Computed values

B₂Ru₂Zn (Cmmm, #65) by r2SCAN => mean atomic volume 10 Å^3/atom
Be₃C₄N₈Rb₂ (C222, #21) by HSE06 => computed band gap 4.8 eV
CHf₅Zr₄ (P6₃/mmc, #194) by r2SCAN => net magnetization 0.0 μB per atom
InPt₂Y₂ (P4/mbm, #127) by PBE => crystallographic density Dx 10.15 g cm⁻³, cohesive energy 5.44 eV/atom, electronic DOS g(EF) 0.64 per eV per atom
L12 Fe₃Pt (Pm3̄m, #221) by r2SCAN => crystallographic density Dx 11.46 g cm⁻³, cohesive energy 5.07 eV/atom, electronic DOS g(EF) 0.93 per eV per atom
MoBrF2 (C2/m) by r2SCAN+rVV10 => net magnetization 0.0 μB per atom
RbSe₆Th₂ (Immm, #71) by r2SCAN => mean atomic volume 30 Å^3/atom
Cu3PS4 (Pmn21) by r2SCAN => mean atomic volume 17 Å^3/atom; vs experimental value: volume 17.52 Å³/atom (diffraction)
AlZr₂ (P6̄m2, #187) by r2SCAN => crystallographic density Dx 5.37 g cm⁻³, cohesive energy 5.04 eV/atom, electronic DOS g(EF) 0.685 per eV per atom; vs experimental value: AlZr2 (phase not stated): density 5.654 g/cm³ (X-ray density)
FeO₃Sb (Ima2, #46) by r2SCAN => heat of formation -1.5 eV/atom
BiF₄K (P4/mmm, #123) by HSE06 => computed band gap 5.0 eV
K₂Nb₂O₉W (P2₁/m, #11) by r2SCAN => net magnetization 0.0 μB per atom